Calculated properties

| Formula | Space group | Case | lab value | Theory | Average volume per atom [A^3/atom] |
|---|---|---|---|---|---|
| ordered GeS$_{1.25}$Se$_{0.75}$ | P3m1 | - | - | PBE+D3(BJ) | 20.3 |
| lead sulfide (PbS) | Cmcm | - | PbS (Fm-3m): volume = 25.86 Å³/atom (120 K, diffraction) | LDA | 24.0 |
| TiSe$_{2}$O$_{6}$ | P2$_{1}$/c | (001)-plane biaxial strain: +0.8% | unstrained TiSe2O6 (P21/c): volume = 13.75 Å³/atom (diffraction) | PBEsol | 14.2 |
| MoSnS$_{4}$ | P$\bar{6}$m2 | - | - | LDA | 18.7 |
| ordered Cd$_{0.5}$Zn$_{0.5}$O | R3m | (0001)-plane biaxial strain: +0.5% | - | PBEsol | 13.9 |
| Ti$_{3}$V$_{2}$C$_{2}$N$_{3}$ | R3m | - | - | GFN1-xTB (tight binding) | 8.7 |
| CoPtAl$_{5}$ | Cm | - | - | EAM (force field) | 15.1 |
| titanium disulfide (TiS$_{2}$) | P$\bar{3}$m1 | (0001)-plane biaxial strain: -1.2% | unstrained TiS2 (P-3m1): volume = 19.14 Å³/atom (diffraction) | PBE+D3(BJ) | 17.6 |
| Mo$_{3}$VS$_{8}$ | Imm2 | - | - | LDA | 16.6 |
| W2VCrN4 | Pmm2 | -1% uniaxial strain along [100] | - | PBE | 9.4 |
| RuNiGe$_{4}$ | R$\bar{3}$m | (10$\bar{1}$0)-plane biaxial strain: +2% | - | PET-OMAD-S (machine-learned potential) | 16.0 |
| TiPt$_{3}$S$_{6}$Se$_{2}$ | P3m1 | - | - | GFN1-xTB (tight binding) | 17.1 |
| BaSi2 | P6/mmm | +1% uniaxial strain along [1-100] | unstrained BaSi2 (P6/mmm): volume = 26.87 Å³/atom (diffraction) | MACE-MPA-0 (machine-learned potential) | 25.7 |
| KCaWNbO₆ | F4̄3m | - | - | PBE | 12.8 |
| ordered Ga$_{0.125}$Al$_{0.875}$P | Pm | -1% axial strain in the [010] direction | - | r2SCAN | 20.4 |
| GeHgSTe | P4/mmm | - | - | PET-MAD-S 1.6 (machine-learned potential) | 24.7 |